DFT results

InTe (space group P63/mmc) | PBE+D3 | atomic volume 36 A^3/atom [observed: InTe (Fm-3m): volume 29.22 Å³/atom (diffraction)]
CaCu5-type LaNi5 (space group P6/mmm) | LDA (remark: doubtful) | atomic volume 13 A^3/atom [observed: volume 14.42 Å³/atom (diffraction)]
ZrSi3C4 (space group P3m1) | GFN1-xTB (tight binding) | atomic volume 13 A^3/atom
rhodochrosite (MnCO3) | GGA-PBE | atomic volume 11 A^3/atom [observed: volume 10.29 Å³/atom (295 K, diffraction)]